Crystal; Space group; System; Theory; Remark; Result; lab value
nickel tantalate; P42/mnm; (001) facet, t_film = 13.5 Å; HSE06; -; "mean distance to the nearest neighbour 1.917 Å; distance between the film's outermost nuclei 12.96 Å; shortest distance between two atoms 1.853 Å"; -
ZnIn7; Fm-3m; Mg substituting for Zn, 1 in 4; MS1; doubtful; density of states within about 0.4 eV of the Fermi level 0.513 states/eV per atom; -
double perovskite Ca2NiWO6; -; (010) facet, t_film = 11.0 Å; HSEsol; -; largest spin moment on one atom 1.743 μB; -
ilmenite-type zinc metagermanate; -; Ni_Ge center, substituted fraction x = 1/8; LDA; -; "calculated widest gap near the Fermi level 1.525 eV; calculated gap between filled and empty levels 1.525 eV"; -
MgSiSbAs; I212121; -; r²SCAN; -; "shear modulus (Hill average) 26.86 GPa; Young's modulus (Hill average) 69.32 GPa; Poisson's ratio (Hill average) 0.290; longitudinal speed of sound in a polycrystal 4.837 km/s; transverse speed of sound in a polycrystal 2.629 km/s; elastic Debye temperature 292.5 K"; -
Hg2 In2 Sr1; I4/mmm; -; r²SCAN; -; "lattice constant a 4.593 Å; lattice constant c 12.94 Å; density 8.744 g/cm³; mean distance to the nearest neighbour 3.001 Å; shortest distance between two atoms 2.793 Å"; -
As5 Bi1 Sb2 Se4 Te8; Pm; -; LDA; doubtful: it includes the strain energy of another functional's geometry; energy of mixing from Bi3SbSe2Te4 and As3SbSe2Te4 in the R3m structure 20.08 meV/atom; -
Bi2 Sn1 Zr6; P-62m; (10-10) facet, t_film = 6.7 Å; HSE06; doubtful: it includes the strain energy of another functional's geometry; surface energy 1.42 J/m²; -
Cu4 P3 Se4; P-1; As_P center (site 2 of 3), substituted fraction x = 1/12; HSE06; -; "calculated widest gap near the Fermi level 1.660 eV; calculated gap between filled and empty levels 1.660 eV"; -
Fr1 Sn1 Te3; P-1; (001) facet, t_film = 7.1 Å; r2SCAN+D3(BJ)-ATM; -; ionization potential 3.59 eV; -
A-type gadolinium(III) oxide; -; (11-20) facet, t_film = 7.4 Å; PBEsol; -; largest spin moment on one atom 6.826 μB; -
Al2 Pd8 Sb1; C2/m; (110) facet, t_film = 11.6 Å; SG4; -; density of states within about 0.2 eV of the Fermi level 0.416 states/eV per atom; -
Co1 Pt14 V1; P4/mmm; neutral Co_Pt center (site 3 of 5), 32-atom simulation cell; PBEsol; -; "density of states within about 0.4 eV of the Fermi level 1.262 states/eV per atom; spin polarisation near the Fermi level -14.89 %; largest spin moment on one atom 2.032 μB"; -
Ca1 S1 Se1 Sn1; I-4m2; -; HSE06; -; formation energy -1.30 eV per atom; -
Cu8 P1; I4/mmm; -; SCAN+rVV10; doubtful: it includes the strain energy of another functional's geometry; formation energy 0.00 eV per atom; -
Ga1 Sb1 Sn2; I-42d; Cd_Ga center, substituted fraction x = 1/8; rev-vdW-DF2; -; density of states within about 0.4 eV of the Fermi level 0.161 states/eV per atom; -
Hf1 Ni3 Zn2; P-3m1; In_Zn center (next to 3 Hf, 8 Ni and 3 Zn), substituted fraction x = 1/12; PET-OMat-S (machine-learned potential); -; substitution energy 0.36 eV; -
Nb5 Pt1; Cmmm; -; r²SCAN; -; volume 17.4 Å³ per atom; -
Co2 Mo1 Ti3; P4/mmm; (101) facet, t_film = 5.7 Å; r²SCAN; -; density of states within about 0.2 eV of the Fermi level 1.083 states/eV per atom; -
gamma-indium monoselenide; R3m; Ta_In center (site 2 of 2), substituted fraction x = 1/14; B1WC; -; "calculated widest gap near the Fermi level 0.703 eV; calculated gap between filled and empty levels 0.703 eV; net spin moment of the cell 1.996 μB; largest spin moment on one atom 1.152 μB"; undoped InSe (γ, R3m): band gap = 1.29 eV
Al3 Ni1 Ru2 U3; P31m; neutral H_i center, 27-atom simulation cell; r²SCAN; -; "density of states within about 0.4 eV of the Fermi level 1.018 states/eV per atom; spin polarisation near the Fermi level 45.90 %; net spin moment of the cell 17.06 μB; largest spin moment on one atom 2.054 μB"; -
Mo3 Nb1 S4 Se4; P-6m2; -; BEEF-vdW; -; density of states within about 0.4 eV of the Fermi level 0.248 states/eV per atom; -
Sr2V2O7; C2/m; -; r²SCAN; -; calculated smallest direct gap 3.883 eV; Sr2V2O7 (P-1): band gap = 2.97 eV (powder, UV-visible absorption edge)
Pt3 Sn2; Cmcm; neutral H_i center, 30-atom cell, Pt-rich growth conditions; r2SCAN+D3(BJ)-ATM; -; formation energy 0.61 eV; -
O6 Ru1 Sc1 Sr2; C2/m; -; PBEsol; "not the ground state; doubtful: the moment doesn't fit the electron count, so bands are partly filled on this k-mesh"; "density of states within about 0.4 eV of the Fermi level 0.260 states/eV per atom; spin polarisation near the Fermi level 33.77 %; largest spin moment on one atom 1.531 μB"; O6 Ru1 Sc1 Sr2 (P21/c): ordered moment = 1.97 μB (for Ru, 3 K, neutron powder diffraction)
Li4 Np1 O5; I4/m; neutral V_O center (next to 4 Li and 2 Np), 30-atom simulation cell; PBEsol; -; "mean outward shift of the defect site's first shell of neighbours 0.121 Å; largest shift of a host atom 0.200 Å"; -
C1 Ge2 Si5; Amm2; -; v2-sregTM; -; density of states within about 0.4 eV of the Fermi level 0.090 states/eV per atom; -
Cu1 Mg1 P1; F-43m; (110) facet, t_film = 8.2 Å; optB88-vdW; doubtful: it includes the strain energy of another functional's geometry; surface energy 0.96 J/m²; -
Fe1 Mn2 Ni2 Pt1; P4mm; (110) facet, t_film = 7.7 Å; r²SCAN; -; surface energy 2.01 J/m²; -
Ba2 O3 Zn1; C2/c; B substitutional on Zn, 1 in 4; r²SCAN; -; "net spin moment of the cell 0.997 μB; largest spin moment on one atom 0.073 μB"; -
silver copper sulfide; Pnma; (100) facet, t_film = 11.9 Å; sX-LDA; -; ionization potential 3.99 eV; -
Br2 Cl1 Y1; C2/m; -; PET-OMat-S+D3(BJ) (machine-learned potential); -; lowest optical phonon at the zone centre (negative if imaginary) 40.62 cm⁻¹; -